Calculated properties

ordered Si0.5Ge0.5 in P3m1, No. 156, S(Ge) (site 3 of 6), 1 in 18 by PET-OMat-S (machine-learned potential) -> ΔE_sub 1.27 eV
hexagonal LaCl3 by GGA-PBEsol -> theoretical largest Eg near the Fermi energy 3.882 eV, theoretical energy separation between the highest filled and lowest empty states 3.882 eV [experiment: optical gap 6.53 eV (10 K, luminescence excitation spectrum)]
CoPtAgAl in F-43m by MACE-MPA-0 (machine-learned potential) -> atomic volume 14.6 Å^3/atom
B1 CdO (110) surface, 8.3 Å film by PBEsol+SOC -> N(E) within ~0.2 eV of EF 0.222 states/eV per atom
ZrTa2C3 (10-10) surface in P-3m1, No. 164, 5.5 Å film by GGA-PBEsol -> work function 4.58 eV
CoCu (11-20) surface in P-6m2, No. 187, 6.2 Å film by GGA-PBE -> N(E) within ~0.2 eV of EF 1.079 states/eV per atom, spin polarization near the Fermi level -71.85 %, largest on-site spin moment 1.893 μ_B
2H-AlP (11-20) surface, 7.7 Å film by GGA-PBEsol -> ionization potential 5.87 eV
3C-SiC, neutral V(C), 54-atom cell, Si-rich by PET-OMat-S (machine-learned potential) -> defect formation energy 2.96 eV
SnPbSi6 in R3m, No. 160, neutral Si(Sn), 32-atom cell by r²SCAN -> theoretical energy separation between the highest filled and lowest empty states 0.020 eV
monoclinic ZrO2, neutral V(Zr), 24-atom cell, O-rich by LAK (remark: doubtful: it includes the strain energy of another functional's geometry) -> defect formation energy 5.76 eV
Cu by r²SCAN -> incompressibility 163 GPa [experiment: bulk modulus 133 GPa (fcc)]
layered hexagonal AlN in P63/mmc, (10-10) surface, 8.6 Å film by MS2 -> ionization potential 4.85 eV [experiment: AlN (P63mc): ionisation energy 9.5 eV (air-exposed epitaxial film, unchanged after sputter and anneal, synchrotron ARUPS)]
Hf2S in P63/mmc, neutral S vacancy, 24-atom cell, Hf-rich by GGA-PBEsol -> defect formation energy 1.05 eV
NdTaO4 in P2/c by GGA-PBEsol -> total magnetic moment per atom 0.50 μ_B/atom
Sn2Pb5Si in Pm, No. 6 by LDA -> atomic volume 33.6 Å^3/atom
YSc4N5 in I4/mmm, No. 139 by revPBE -> N(E) within ~0.4 eV of EF 0.038 states/eV per atom
ordered Sn1.5Ge1.5N4 in R3, No. 146, neutral O(i), 28-atom cell by r²SCAN -> theoretical largest Eg near the Fermi energy 1.228 eV, theoretical energy separation between the highest filled and lowest empty states 1.228 eV
HfZr2S6 (10-10) surface in P-3m1, No. 164, 8.1 Å film by r²SCAN -> ionization potential 6.75 eV
BaMn2P2 in I4/mmm, No. 139 by PET-OMat-S (machine-learned potential) -> atomic volume 18.6 Å^3/atom
rocksalt YP in Fm-3m, No. 225 by SevenNet-0 (machine-learned potential) -> atomic volume 22.9 Å^3/atom [experiment: volume 22.57 Å³/atom (diffraction)]
Zn6S2Se3Te in P3m1, Sb substituting for Se (site 1 of 3), 1 in 9 by MACE-MPA-0+D3(BJ) (machine-learned potential) -> ΔE_sub 2.19 eV
LaAu in Cmcm, (010) surface, 17.0 Å film by vdW-DF -> surface energy per unit area 0.95 J m⁻²
Ti3Nb2N5 in I4/mmm, No. 139 by GGA-PBE -> N(E) within ~0.2 eV of EF 0.389 states/eV per atom
Na7LiSe4 in P-43m by GGA-PBE -> orientationally averaged electronic relative permittivity εr,∞ 3.963, long-wavelength index of refraction (isotropic average) 1.991, linear birefringence (e-ray index minus o-ray index) 0.000
TiWO5 (100) surface in Pmn21, No. 31, 5.7 Å film by PET-MAD-S 1.6 (machine-learned potential) -> surface energy per unit area 0.68 J m⁻²
ZrSSe in P3m1, No. 156, nanosheet, 3 layers by HSE06@PBE -> theoretical lowest direct band-gap energy E_dir 2.226 eV
Ge3C (11-20) surface in R3m, No. 160, 7.1 Å film by GGA-PBE (remark: doubtful: it includes the strain energy of another functional's geometry) -> surface energy per unit area 0.53 J m⁻²
HfTaTe4 in P-3m1, No. 164, neutral V(Ta), 24-atom cell by PBE+D3(BJ) -> N(E) within ~0.4 eV of EF 0.462 states/eV per atom
ordered W0.5Mo0.5N in Pmn21, No. 31 by GGA-PBEsol -> formation energy from the elements -0.53 eV per atom
RbCd3HgAs3 in Pmm2 by MACE-MPA-0 (machine-learned potential) -> incompressibility 22 GPa
HfZrO4 in P-4m2, neutral Zr vacancy, 24-atom cell, from the pure elements by GGA-PBEsol -> defect formation energy 16.48 eV
ZrScAg5Hg in Amm2, No. 38 by r²SCAN -> average distance from Ag to its 12 nearest neighbors 2.990 Å